Within r²SCAN, TaPt2 in Cmcm is found to have a V/N of 16.1 Å3/atom. Experiment gives it a volume of 15.90 Å³/atom (diffraction).
KAg23Ni7InF48 in P-1 was studied in r2SCAN+U, where its V/N equals 13.7 Å3/atom.
Within r²SCAN, CsRb3InHf2ZrSbO12 in P1 is found to have a V/N of 17.3 Å3/atom.
Within r2SCAN+rVV10, CsHf2Ti4GaSi9Te2 in Pmm2 is found to have a V/N of 17.9 Å3/atom.
Within r2SCAN+D4, GeSi4H2 in P-3m1 is found to have a V/N of 18.0 Å3/atom.
Y2BiInO7 in C222_1 was studied in r²SCAN, where its V/N equals 13.8 Å3/atom.
Within HSE06, In6Ga17IrO36 in P1 is found to have a V/N of 11.4 Å3/atom.
Within r2SCAN+U+rVV10, cubic SrTiO3 is found to have a V/N of 11.9 Å3/atom. When it is measured, the volume is 11.85 Å³/atom (diffraction).
Within GGA-PBEsol, Re3Al2Si4 in C2/m is found to have a V/N of 13.2 Å3/atom.
Within r²SCAN, ScCu3Al2 in P6/mmm is found to have a V/N of 14.8 Å3/atom.
Within r²SCAN, Ba2OTe in P4/nmm is found to have a V/N of 32.4 Å3/atom. Experiment gives Ba2OTe (P4/nmm) a volume of 31.49 Å³/atom (200 K, diffraction).
Within r²SCAN, ordered Ge0.5Si0.5O2 in C2 is found to have a V/N of 13.1 Å3/atom.
Within r²SCAN, K4Mo14N21 in P-6 is found to have a V/N of 12.4 Å3/atom.
CaSnF6 in P4_2/mcm was studied in r2SCAN+rVV10, where its V/N equals 13.1 Å3/atom.
Ga9Sb7Se9 in P3m1 was studied in r2SCAN+D4, where its V/N equals 28.3 Å3/atom.
ZnBeGeSiN4 in Pmc21 was studied in HSEsol, where its V/N equals 9.6 Å3/atom.
Within r2SCAN+rVV10, Hg13In4As12Se36 in C2 is found to have a V/N of 30.0 Å3/atom.
Within r2SCAN+rVV10, K3NaSn2S6 in C2/m is found to have a V/N of 23.9 Å3/atom.
MgO in P3m1 was studied in r²SCAN, where its V/N equals 9.6 Å3/atom. As measured, MgO (Fm-3m) has a volume of 9.35 Å³/atom (300 K, diffraction).
Mg3Pt5B in P-62m was studied in r²SCAN, where its V/N equals 14.6 Å3/atom.
Mn3CoAs4 in P-3m1 was studied in r²SCAN, where its V/N equals 16.5 Å3/atom.
HfTiMoO7 in P2_1/m was studied in r2SCAN+rVV10, where its V/N equals 12.0 Å3/atom.
NpOTe in P4/nmm was studied in r²SCAN, where its V/N equals 22.9 Å3/atom.
Within r²SCAN, Ba3Au2Se2 in P-3m1 is found to have a V/N of 34.7 Å3/atom.